Calculated properties

compound; space group; system; theory; remark; result; lab value
ZrCuGa; Pnma; (100) face, 6.5 Å slab; r²SCAN; -; calculated band gap 0.00 eV; -
Rb3TaSe2Po2; Fmm2; (110) face, 8.5 Å slab; HSE12; -; calculated smallest direct gap 2.644 eV; -
YPd7; Fm-3m; neutral Pd vacancy (next to 10 Pd and 2 Y), 32-atom cell; HSE12s; -; density of states within about 0.4 eV of the Fermi level 0.636 states/eV per atom; -
Co2ZnAl3; P4/mmm; -; DFT-LDA; -; magnetic moment 0.08 μB per atom; -
TaAs2; C2/m; (010) face, 10.1 Å slab; GGA-PBEsol; -; surface energy 1.87 J/m²; -
CuTiGe; I4/mmm; (100) surface, 10.8 Å film; HSE12; -; density of states within about 0.2 eV of the Fermi level 0.350 states/eV per atom; -
RuNi3Cu2; P3m1; (11-20) face, 6.3 Å slab; HSE; -; calculated band gap 0.00 eV; -
Pd2NiZn; P4/mmm; Cd replacing Zn, 1 out of 8; r²SCAN; doubtful: the cells may be in different spin or electronic states, so their differences needn't come from the stated change; density of states within about 0.4 eV of the Fermi level 0.702 states/eV per atom; -
ordered CdS0.25Se0.5Te0.25; I-42m; (100) face, 15.3 Å slab; PET-OMAD-S (machine-learned potential); doubtful: the cell's symmetry or starting geometry may have kept it from a lower structure; surface energy 0.65 J/m²; -
TiPd2In; P6_3/mmc; (10-10) face, 3.8 Å slab; GGA-PBEsol; -; density of states within about 0.2 eV of the Fermi level 1.382 states/eV per atom; -
KPtF6; -; thin (11-20)-oriented layer, thickness ≈ 7 Å, N substituted for the outermost F; GGA-PBEsol; -; "mean distance to the nearest neighbour 1.977 Å; height between the outermost atoms 6.905 Å; distance from a replaced site to the nearest atom of the rest of the film 1.763 Å"; -
BaPt2Sb2; C2/m; (110) face, 19.1 Å slab; r²SCAN; -; density of states within about 0.2 eV of the Fermi level 0.479 states/eV per atom; -
Y8P4Te3Se; Imm2; -; r²SCAN; -; mean distance from Se to its 6 nearest neighbours 3.038 Å; -
CaAg3Ga3; P21/m; (010) surface, 6.5 Å film; HSE12s; -; density of states within about 0.2 eV of the Fermi level 0.321 states/eV per atom; -
Sr3BeN2O; P4/mmm; -; r2SCAN+rVV10; -; hole mass (harmonic mean over directions) 0.732 m_e; -
U3O8; P-62m; Hf substituting for U, 16.7% Hf; HISS; doubtful; calculated widest gap near the Fermi level 4.399 eV; U3O8 (Amm2): band gap = 1.89 eV (film, UV-vis spectroscopy)